Calculated properties

triclinic Hg2TeS [P1] (+3.6% strain along the [100] axis, no transverse cell relaxation) was studied in GW (G0W0 from r2SCAN), where its theoretical minimum vertical band gap equals 1.600 eV.
Experiment gives GeO2 (amorphous) a Poisson's ratio of 0.21. Experiment gives GeO2 (amorphous, glass) a Young's modulus of 43.3 GPa. Experiment gives GeO2 (amorphous, vitreous) a shear modulus of 18.9 GPa (77 K). Experiment gives GeO2 (rutile, P42/mnm) a band gap of 4.68 eV (10 K, optical absorption), a longitudinal speed of sound of 8.56 km/s (293 K, Hill average of single-crystal elastic constants, ultrasonic pulse) and a transverse speed of sound of 4.902 km/s (293 K, Hill average of single-crystal elastic constants, ultrasonic pulse). Within HSE06, α-PbO2-type germanium dioxide is found to have a theoretical minimum vertical band gap of 4.064 eV, a Voigt–Reuss–Hill shear modulus of 149.6 GPa, a Young's modulus (Voigt–Reuss–Hill average) of 378.2 GPa, a Hill-averaged Poisson ratio of 0.264, an isotropic aggregate VP of 8.556 km/s and a polycrystalline shear wave velocity of 4.845 km/s.
Within BEEF-vdW, tetragonal NiCo2W [P4/mmm] (-1.2% uniaxial strain parallel to [001]) is found to have a cell volume per atom of 11.8 Å^3/atom.
Within r2SCAN, Pd10CdGaAs2 [Pmmm] (+1% biaxial strain in the (100) plane) is found to have a cell volume per atom of 16.0 Å^3/atom.
trigonal AlIn2NAs2 [P-3m1] was studied in HSE06, where its density of states within about 0.2 eV of the Fermi energy equals 0.257 states/eV per atom.
Within r2SCAN, tetragonal Fe5Ta4Ge [P4/mmm] is found to have a net spin moment of 0.68 μB/atom.
hexagonal YbRbS2 [P63/mmc] was studied in MACE-MPA-0 (machine-learned potential) (remark: doubtful: it relaxed to a cell whose proportions differ from the given one's by over 8%; without LO-TO splitting), where its highest Γ-point phonon frequency equals 200 1/cm.
CaFeCoSiGe [P4mm] was studied in PBEsol, where its heat of formation equals -0.52 eV per atom.
Within MACE-MPA-0 (machine-learned potential), tetragonal NiNb7 [I4/mmm] is found to have a bulk modulus B0 of 188 GPa.
orthorhombic MnPt2Fe [Pmmm] was studied in r2SCAN (remark: not the ground state), where its cell volume per atom equals 14.5 Å^3/atom.
Within PBEsol, tetragonal Fe4Co4Mn [I4/mmm] (remark: doubtful) is found to have a bulk modulus B0 of 173 GPa.
Within HSE06, MnSn2 [I4/mcm] (+2.4% biaxial strain in the (110) plane) is found to have a net spin moment of 1.30 μB/atom.